formula	space group	case	theory	volume [Å³/atom]	lab value
Pb2SbTe2Se	#6	-	r2SCAN+rVV10	32.7	-
PdSn5Sb4	#139	-	PET-OMat-S (machine-learned potential)	27.9	-
neptunium(III) bromide	#176	-	PET-OMat-S+D3(BJ) (machine-learned potential)	28.8	volume 29.73 Å³/atom (diffraction)
diantimony trioxide	#11	2 GPa	rev-vdW-DF2	16.3	Sb2O3 (Fd-3m) at ambient pressure: volume 17.10 Å³/atom (diffraction)
Mg2Cd3Se4Te	#44	-	DFT (r2SCAN)	29.1	-
HfZrGa2	#109	-	DFT (r2SCAN)	18.8	-
Ca4ZnSn2	R-3m	-	DFT (PBEsol)	29.6	-
Rh7Sn3	#12	-	MACE-MPA-0 (machine-learned potential)	15.8	-